Computed values

Compound, Symmetry, Case, Method, Remark, Result, measured
SnGeSi2O8, Immm, -, HSE06, -, calculated minimum direct energy gap 4.528 eV, -
ZrMoN2, P-3m1, P-3m1 atomic arrangement with 25% mixed pairs, MS2, -, density of states within about 0.4 eV of the Fermi energy 0.393 states/eV per atom, -
HfSi2O6, C2, -, PBE, -, mass per unit volume 3.766 g/cc; mean nearest-neighbor separation 1.666 angstrom; cell parameter a 9.902 angstrom; b 5.012 angstrom; unit-cell parameter c 5.879 angstrom; β (conventional cell) 91.83 degrees, -
Be2TaVC2, P-6m2, -, PET-OMat-S (machine-learned potential), -, cell volume per atom 8.7 Å3/atom, -
NbN (niobium nitride), P6_3mc, -, r2SCAN, -, density of states within about 0.2 eV of the Fermi energy 0.256 states/eV per atom; average vF 3.183 10⁵ m/s, -
ordered InSb0.25As0.75, P-43m, -, PBE, -, mean nearest-neighbor separation 2.708 angstrom; cell parameter a 6.285 angstrom; mean distance d_avg of the 4 nearest atoms from the In site 2.722 angstrom, -
Co2Ni2SiGe3, Pm, -, PBEsol, -, heat of formation -0.41 eV/atom, -
marcasite-type ruthenium diarsenide, Pnnm, under biaxial strain of +3% in the (001) plane, PBE, -, cell parameter a 5.650 angstrom; b 6.428 angstrom; unit-cell parameter c 2.968 angstrom; mass per unit volume 7.731 g/cc; mean nearest-neighbor separation 2.529 angstrom; smallest first-neighbour distance of ruthenium 2.529 angstrom, "RuAs2 (Pnnm): a = 5.428, b = 6.183, c = 2.969 Å (diffraction, on the paper's own axes); unstrained RuAs2 (anduoite (marcasite type), Pnnm): density 8.25 g/cm³"
InGaAlN3, P3m1, -, PBEsol, -, cell volume per atom 12.4 Å3/atom, -
SiPbN2F2, Cmmm, -, r²SCAN+D3(BJ), doubtful: it includes the strain energy of another functional's geometry, heat of formation -0.91 eV/atom, -
MgZnPI, -, "isolated sheet, uniaxially strained in-plane by +3%, normal to a shortest lattice vector", HSE06@PBE, -, calculated minimum direct energy gap 1.830 eV, -
SiSe2 (silicon diselenide), P4_2/mnm, -, r2SCAN, -, calculated band gap Eg 0.00 eV, SiSe2 (phase not stated): band gap 2.4 eV
ordered Sc0.8In0.2N, R-3m, uniaxially strained by -0.5% along [11-20], LDA, -, cell volume per atom 11.2 Å3/atom, -
Nb2CN, R-3m, -, BLYP, -, calculated band gap Eg 0.00 eV, -
V3AsP, P4/m, -, PBE, -, largest single-site spin moment (m_max) 0.980 Bohr magnetons, -
B1 potassium fluoride, -, under 2.5 GPa pressure, r2SCAN, -, cell volume per atom 17.7 Å3/atom, KF (Fm-3m) at ambient pressure: volume 19.11 Å³/atom (diffraction)
BaCaNI, Pmm2, -, PBEsol, -, cell parameter a 3.958 angstrom; b 4.202 angstrom; unit-cell parameter c 7.805 angstrom; mass per unit volume 4.072 g/cc; mean nearest-neighbor separation 2.576 angstrom; smallest first-neighbour distance of nitrogen 2.309 angstrom, -
GeSc2STe3, Imm2, -, SevenNet-0 (machine-learned potential), doubtful: it relaxed to a cell whose proportions differ from the given one's by over 8%, cell volume per atom 28.2 Å3/atom, -
Ga4Al2P5As, Cm, under biaxial strain of +1% in the (001) plane, PET-MAD-S 1.6 (machine-learned potential), -, strain energy per atom 1.776 meV/atom; average of the two in-plane principal stresses (tension taken as positive) 1.403 GPa, -
cubic lanthanum aluminate, -, -, r2SCAN, -, heat of formation -3.62 eV/atom, "LaAlO3 (perovskite, R-3c): formation enthalpy -1801.6 kJ/mol (298 K)"
NaSb, P2_1/c, "ε_biax = -2.4% in the (100) plane, all other strains zero", r2SCAN, -, electron effective mass m* 0.29 m₀, -
ordered Cd0.5Mg0.5Te, P3m1, -, PBEsol, -, cell volume per atom 33.8 Å3/atom, -
alpha-cobalt, -, -, PBEsol, -, magnetic moment per atom 1.58 μB/atom, saturation moment per atom 1.72 μB (bulk)
GeSb2Te4, I-4m2, at 1 GPa, PBEsol, -, cell volume per atom 30.1 Å3/atom, -
Li3FeN2 (lithium iron nitride), Ibam, under 8 GPa pressure, RPBE, -, magnetic moment per atom 0.16 μB/atom, -
LiBiO3 (lithium bismuthate), R-3c, -, SevenNet-0 (machine-learned potential), -, Hill shear modulus 51.39 GPa; Young's modulus (Voigt–Reuss–Hill average) 131.3 GPa; C11 178.1 GPa; C12 73.42 GPa; C13 66.36 GPa; C33 129.6 GPa, -
HfSe2 (hafnium diselenide), P6_3/mmc, -, LDA, doubtful, density of states within about 0.2 eV of the Fermi energy 0.212 states/eV per atom, -
SbFeO3, R3c, -, PET-OMat-S (machine-learned potential), -, Hill shear modulus 20.10 GPa; Young's modulus (Voigt–Reuss–Hill average) 53.40 GPa; Poisson's ratio (Voigt–Reuss–Hill average) 0.328; polycrystalline longitudinal sound velocity 3.796 km/s; shear sound speed (polycrystalline) 1.919 km/s; Debye temperature (elastic) 267.5 K, -
ZrW2, Fd-3m, under biaxial strain of +1.5% in the (001) plane, PBE, -, mass per unit volume 13.43 g/cc; mean nearest-neighbor separation 2.849 angstrom; smallest first-neighbour distance of tungsten 2.704 angstrom; longest W bond length in the first coordination shell 2.745 angstrom; perpendicular strain ε⊥ along the (001) normal -1.546 %, "unstrained ZrW2 (Cu2Mg type, Fd-3m): density 14.31 g/cm³"
ordered Hf0.5Zr0.5O2, P-4m2, in the HfGeO4 lattice, PBE, -, calculated band gap Eg 4.46 eV, -
Fe2CoNiB2, Fmm2, "ε_biax = +2.25% in the (001) plane, all other strains zero", LDA, doubtful, magnetic moment per atom 0.71 μB/atom, -
smithsonite (ZnCO3), R-3c, -, r2SCAN, -, mh* (harmonic average over directions) 1.679 m₀, -